## Ag3AsO4 (P-43n), Pt substituting for Ag, 1 in 12
MN15-L results
density of states within about 0.4 eV of the Fermi energy: 0.054 states/eV per atom

## rhombohedral Cu6Zn (No. 148)
SevenNet-0 (machine-learned potential) results
elastic stiffness constant C44: 28.74 GPa
ν_VRH: 0.389
aggregate compressional wave velocity V_P: 4.489 km s⁻¹
transverse elastic wave velocity in the polycrystal: 1.916 km s⁻¹
Debye temperature from elastic wave velocities: 280.9 K

## orthorhombic Hf6Fe5Co (No. 71), (001) face, d_slab = 13.2 Å
PBEsol results
surface formation energy: 2.4 J/m²

## orthorhombic Mn2Pt6Ni (No. 69), (010) face, d_slab = 11.3 Å
PET-OMat-S (machine-learned potential) results
remark: not the ground state
surface formation energy: 1.6 J/m²

## monoclinic TaPtSe3Te (No. 8)
r2SCAN+SOC results
density of states within about 0.2 eV of the Fermi energy: 0.555 states/eV per atom

## monoclinic Fe6PtNi2 (No. 12)
AM05 results
remark: doubtful: it includes the strain energy of another functional's geometry
formation energy per atom: 0.0 eV per atom

## CuClI (C2/m)
PBEsol+D3(BJ) results
density of states within about 0.2 eV of the Fermi energy: 0.506 states/eV per atom

## monoclinic InGa5AlAs7 (No. 8)
HSE06 results
calculated widest gap in the density of states around E_F: 1.301 eV
calculated gap between the highest occupied and lowest unoccupied levels: 1.301 eV

## tetragonal YPt5Al2 (No. 139), (100) face, d_slab = 6.1 Å
optB88-vdW results
remark: doubtful: it includes the strain energy of another functional's geometry
surface formation energy: 1.8 J/m²

## triclinic MgAg2Al2 (No. 2)
r2SCAN results
atomic volume: 17 Å3/atom

## monoclinic ordered Ga0.25Al0.75As (No. 8), neutral Al antisite on the As site (site 1 of 8), 32-atom host supercell
r2SCAN results
calculated gap between the highest occupied and lowest unoccupied levels: 0.000 eV

## Zr3RuFe2 (P4/mmm), (101) surface, 12.0 Å film
PBEsol results
density of states within about 0.2 eV of the Fermi energy: 0.772 states/eV per atom
degree of spin polarisation around E_F: 13.00 %
highest spin moment of any atom: 0.619 μB

## tetragonal Nb3O2N (No. 123)
PBEsol+DMFT results
calculated energy gap: 0.0 eV

## Sc2Se3 (scandium(III) selenide), Cd dopant on a Sc site in a sheet, substitution level 1/14
r2SCAN results
a-axis length: 3.871 Å
z_max − z_min of the atomic positions: 6.413 Å
avg. dopant–NN distance (6 neighbors): 3.129 Å
per-atom area change ΔA/A_0: -0.354 %

## trigonal ordered Ge0.25Si0.75 (No. 156), B dopant on a Si site (site 3 of 6), substitution level 1/24
HSE06 results
calculated gap between the highest occupied and lowest unoccupied levels: 0.000 eV

## monoclinic ordered TiV2Mo0.5W0.5Si2 (No. 8)
PBEsol results
calculated energy gap: 0.0 eV

## orthorhombic VPd5 (No. 65), (010) face, d_slab = 22.8 Å
vdW-DF-cx results
remark: doubtful
work function φ: 4.7 eV

## orthorhombic W2Al3Ge (No. 38)
PET-OMAD-S (machine-learned potential) results
atomic volume: 15 Å3/atom

## LaY14Zr (P4/mmm), neutral La-on-Y antisite (site 3 of 5), 32-atom cell
PBEsol results
density of states within about 0.4 eV of the Fermi energy: 1.482 states/eV per atom

## orthorhombic B3Si (No. 74), Cu dopant on a B site (site 1 of 4), substitution level 1/48
LDA results
remark: doubtful
calculated widest gap in the density of states around E_F: 0.390 eV
expt.: undoped B3Si (Imma): band gap 2.0 eV (diffuse reflectance)

## orthorhombic Al2BAs3 (No. 44), neutral B self-interstitial, 30-atom host supercell
r2SCAN results
maximum change in position of a host atom: 0.775 Å

## SrSi2 (R-3m), Ba substituting for Sr, 1 in 8
PBEsol results
a-axis length: 3.940 Å
lattice parameter c: 31.82 Å
avg. dopant–NN distance (7 neighbors): 3.244 Å
atomic volume change ΔΩ/Ω_0: 1.264 %

## tetragonal Mg3Pd12Ga (No. 123)
r2SCAN results
a-axis length: 3.936 Å
lattice parameter c: 15.55 Å

## tetragonal Na5HCl4 (No. 139), neutral interstitial F atom, 30-atom host supercell
r2SCAN results
calculated gap between the highest occupied and lowest unoccupied levels: 0.000 eV